DFT results

| Compound | Space group | Case | Method | Remark | Result | observed |
|---|---|---|---|---|---|---|
| Ir(111) with Bi in a quarter of its top layer | - | - | DFT-PBEsol | the added element's arrangement is assumed | work function φ 4.18 eV | - |
| NiAl | Pm-3m | (210) surface, outer planes as cut: Ni/Al/Ni/Al at depths of 0.0/0.6/1.3/1.9 Å | r²SCAN+rVV10//rev-vdW-DF2 | not checked against measurements | work function φ 4.62 eV | NiAl (CsCl structure (B2), Pm-3m): work function 4.81 eV ((110) face, photoemission low-energy cutoff) |
| scandium monosilicide(110) surface | #63 | outer planes as cut: Sc/Si/Si/Sc at depths of 0.0/1.0/1.6/2.7 Å, axes: 4.0 × 9.9 × 3.7 Å | r²SCAN+rVV10//rev-vdW-DF2 | not checked against measurements | work function φ 2.51 eV | - |
| copper(354) surface | #225 | miscut from (111), without reconstruction | r²SCAN+rVV10 on rescaled PBEsol geometries | not checked against measurements | work function φ 4.67 eV | Cu (Fm-3m): work function 4.46 eV (mean of literature values, contact potential) |
| W(110) with Ag in a quarter of its top layer | - | - | r²SCAN+rVV10 | the added element's arrangement is assumed | work function φ 4.97 eV | - |
| tantalum trialuminide(110) surface | #139 | outer planes as cut: Al2/AlTa/Al2/AlTa at depths of 0.0/1.4/2.7/4.1 Å, axes: 3.8 × 3.8 × 8.6 Å | optB88-vdW//rev-vdW-DF2 | not checked against measurements | work function φ 4.02 eV | Al3Ta (phase not stated): work function 3 eV (1500 K, approximate) |
| Mo5Si3 | I4/mcm | (110) surface, outer planes as cut: Si/Mo2/Si2/Mo2 at depths of 0.0/0.1/1.1/2.1 Å, axes: 9.7 × 9.7 × 4.9 Å | RPBE//rev-vdW-DF2 | not checked against measurements | work function φ 4.36 eV | - |
| NiSi2 | - | (110) surface, fluorite structure, unreconstructed, terrace ending in a whole Si-Ni-Si layer, vicinal to (111), lowest-energy edge termination in PBEsol at midway chemical potentials, whose least coordinated atom is Ni with 6 neighbours, stoichiometric | DFT-PBEsol | not checked against measurements | work function φ 4.66 eV | - |
| ruthenium | #194 | cleavage along a (0001) plane decorated with H interstitials, 1 H per 4 primitive in-plane unit cells (planar density 3.95 × 10¹⁴ cm⁻²), electrically neutral cell, cleaved between layers initially 2.13 Å apart, H on the relaxed fracture surface | DFT-r2SCAN | - | work function φ (of the face with H) 5.04 eV | - |
| dinickel silicide(101) surface | #62 | outer planes as cut: Si/Ni/Ni/Si at depths of 0.0/0.3/1.1/1.4 Å, axes: 5.0 × 3.7 × 7.0 Å | rev-vdW-DF2 | not checked against measurements | work function φ 4.65 eV | Ni2Si (Pnma): work function 4.94 eV |
| rhodium (111) face carrying 25% of a monolayer of C | - | - | RPBE | the added element's arrangement is assumed | work function φ 5.46 eV | - |
| Rh₂Si(102) surface | #62 | outer planes as cut: Si/Si/Si/Rh at depths of 0.0/0.1/0.2/0.4 Å, axes: 5.5 × 3.9 × 7.4 Å | rev-vdW-DF2 | not checked against measurements | work function φ 4.90 eV | - |
| cobalt | #194 | cleavage along a (0001) plane doped with Nb at Co sites, 1 Nb per 4 primitive in-plane unit cells (planar density 4.78 × 10¹⁴ cm⁻²), electrically neutral cell, cleaved between layers initially 1.98 Å apart, Nb on the relaxed fracture surface | DFT-PBEsol | - | work function φ (of the face with Nb) 4.72 eV | - |
| bare TiN(100) | - | - | r²SCAN+rVV10 | - | work function φ 2.78 eV | - |
| molybdenum | #229 | crystal surface cut parallel to the (12 5 5) plane, miscut from (211), without reconstruction | DFT-PBEsol | not checked against measurements | work function φ 4.10 eV | - |
| HfSi | Pnma | (101) surface, outer planes as cut: Si/Hf/Hf/Hf at depths of 0.0/0.1/1.1/1.5 Å, axes: 6.9 × 3.8 × 5.2 Å | rev-vdW-DF2 | not checked against measurements | work function φ 4.41 eV | - |
| cobalt disilicide(331) surface | - | CaF2 type, unreconstructed, vicinal of (111), intact Si-Co-Si terrace layer, lowest-energy edge (PBEsol, midpoint μ), min. CN = 6 at Co, stoichiometric | RPBE on rescaled PBEsol geometries | not checked against measurements | work function φ 4.79 eV | - |
| ruthenium aluminide(111) surface | #221 | slab thickness 15.5 Å, stepped termination, in-plane cell 4.22 Å × 7.30 Å | DFT-r2SCAN | r2SCAN probably overstates the clean faces' magnetism | work function φ 4.59 eV | - |
| titanium disilicide(111) surface | #70 | outer planes as cut: Si/Ti/Ti/Si at depths of 0.0/0.3/1.3/1.6 Å, axes: 4.8 × 8.3 × 8.5 Å | rev-vdW-DF2 | not checked against measurements | work function φ 4.30 eV | TiSi2 (Fddd): work function 3.95 eV |
| niobium disilicide(101̄1) surface | #181 | outer planes as cut: Nb/NbSi/Si/Si at depths of 0.0/0.6/1.1/1.7 Å | r²SCAN+rVV10//rev-vdW-DF2 | not checked against measurements | work function φ 3.60 eV | NbSi2 (P6222): work function 4.19 eV (298 K) |
| molybdenum disilicide | - | crystal surface cut parallel to the (2 1 1̄) plane, C11b structure, unreconstructed, vicinal to (110), lowest-energy edge termination in PBEsol at midway chemical potentials, whose least coordinated atom is Si with 5 neighbours, stoichiometric | DFT-PBEsol | not checked against measurements | work function φ 4.52 eV | - |
| tantalum(110) surface | #229 | unreconstructed surface | RPBE on rescaled PBEsol geometries | not checked against measurements | work function φ 4.62 eV | work function 4.8 eV (bcc, (110) face) |
| Si-doped Al(111) with 0.25 ML Si substituted in the surface layer | - | - | DFT-PBEsol | the added element's arrangement is assumed | work function φ 4.13 eV | - |
| Mo3Al | Pm-3n | (210) surface, outer planes as cut: AlMo4/Mo/Al/Mo at depths of 0.0/0.6/1.1/1.7 Å | r²SCAN+rVV10//rev-vdW-DF2 | not checked against measurements | work function φ 4.56 eV | - |